Q: What does DFT-LDA give for MoWS$_2$Se$_2$ (P-6m2, hexagonal)?
A: The mean atomic volume is 18.1 Å³/atom.

Q: What does SevenNet-0 (machine-learned potential) give for sodium calcium orthosilicate (I-42m, tetragonal) (remark: without LO-TO splitting)?
A: The highest-frequency Γ mode without LO–TO splitting is 852 cm⁻¹.

Q: What does GGA-PBEsol give for InGa3O6 (R3) (-0.8% biaxial strain in the (0001) plane)?
A: The calculated band gap is 2.19 eV.
When In0.5Ga1.5O3 (alloy, monoclinic beta-Ga2O3 type (dominant), C2/m) is measured, the band gap is 4.55 eV (film).

Task: estimate the HSE result for TlPbI3 (Pm-3m) (at 6 GPa).
Answer: calculated minimum direct energy gap 1.029 eV
As measured, TlPbI3 (Cmcm) at ambient pressure has a band gap of 2.23 eV (powder, 295 K, diffuse reflectance).

Task: estimate the GGA-PBE result for HgMnTe2 (P-4m2) (remark: not the ground state).
Answer: highest spin magnetic moment among all atomic sites 4.243 Bohr magnetons

Q: What does GGA-PBEsol give for Cu$_2$SSe (P3m1, trigonal) ((0001) biaxial strain, ε = -2.25%)?
A: The a is 3.721 Å, the lattice parameter c is 17.10 Å, the ρ$_{calc}$ is 5.786 g cm⁻³, the mean nearest-neighbour (NN) spacing is 2.258 Å, the d$_{min}$(S–first shell) is 2.120 Å and the longest S bond length in the first coordination shell is 2.283 Å.

Q: What does GGA-PBE give for Tl$_3$SbTe$_3$ (R3m, rhombohedral)?
A: The ρ$_{calc}$ is 7.014 g cm⁻³, the mean nearest-neighbour (NN) spacing is 3.068 Å, the a is 11.14 Å, the lattice parameter c is 7.390 Å and the average distance from the Te site to the atoms in its nearest-neighbour shell is 2.831 Å.

Q: What does GGA-PBEsol give for SnCr$_3$O$_8$ (C2/m, monoclinic) (at 6 gigapascals)?
A: The average DOS within approximately ±0.4 eV of the Fermi level is 0.303 states/eV per atom, the spin polarisation in the vicinity of the Fermi level is 98.10 % and the highest spin magnetic moment among all atomic sites is 2.025 Bohr magnetons.

Q: What does PET-OMat-S (machine-learned potential) give for CoPtIr2Si4 (Pm)?
A: The polycrystalline shear modulus in the Voigt-Reuss-Hill approximation is 87.14 GPa, the Young's modulus E in the Hill approximation is 227.4 GPa, the Poisson's ratio from the Hill-averaged bulk and shear moduli is 0.305, the isotropic aggregate V$_P$ is 5.309 km s⁻¹, the transverse acoustic velocity v$_T$ in polycrystalline form is 2.811 km s⁻¹ and the Debye temperature from elastic constants is 386.9 K.

Q: What does GGA-PBE give for NbTaSb$_2$ (Imm2, orthorhombic) (remark: doubtful)?
A: The polycrystalline shear modulus in the Voigt-Reuss-Hill approximation is 55.28 GPa, the Young's modulus E in the Hill approximation is 145.4 GPa, the Poisson's ratio from the Hill-averaged bulk and shear moduli is 0.315, the isotropic aggregate V$_P$ is 4.520 km s⁻¹, the transverse acoustic velocity v$_T$ in polycrystalline form is 2.347 km s⁻¹ and the Debye temperature from elastic constants is 281.7 K.

Q: What does GGA-PBEsol give for CdSc$_6$B$_2$Sb (P4/mmm, tetragonal) (+3.6% strain applied along the [001] axis)?
A: The average DOS within approximately ±0.2 eV of the Fermi level is 0.666 states/eV per atom, the energy relative to the unstrained structure is 12.86 meV per atom and the longitudinal stress in uniaxial tension (+) or compression (−) is 5.763 GPa.

Task: estimate the HSE result for yttrium monoaluminate (R32, rhombohedral).
Answer: calculated band gap 5.94 eV

Task: estimate the r²SCAN+SOC result for a sheet of Mo2Te3S (+1.2% biaxial strain in its plane).
Answer: energy relative to the unstrained structure 3.621 meV per atom and mean in-plane 2D stress (positive = tensile) 1.370 N/m

Q: What does PBE+D3(BJ) give for ZrPt3Se8 (C2/m) (+3% uniaxial strain along [001])?
A: The a is 22.04 Å, the lattice parameter b is 3.731 Å, the lattice parameter c is 6.559 Å, the ρ$_{calc}$ is 8.449 g cm⁻³, the mean nearest-neighbour (NN) spacing is 2.555 Å and the d$_{min}$(Pt–first shell) is 2.512 Å.

Task: estimate the GGA-PBEsol result for Ti$_2$PbBaO$_6$ (Fm-3m, cubic) (at 16 gigapascals).
Answer: a 7.709 Å, ρ$_{calc}$ 7.775 g cm⁻³, mean nearest-neighbour (NN) spacing 2.087 Å, d$_{min}$(O–first shell) 1.927 Å, longest O bond length in the first coordination shell 1.927 Å and dilatation ΔV/V -7.067 %

Task: estimate the HSE06@PBE result for Hf$_2$SnZrSi$_2$O$_{12}$ (C2, monoclinic) (-3% strain applied along the [010] axis).
Answer: calculated minimum direct energy gap 5.803 eV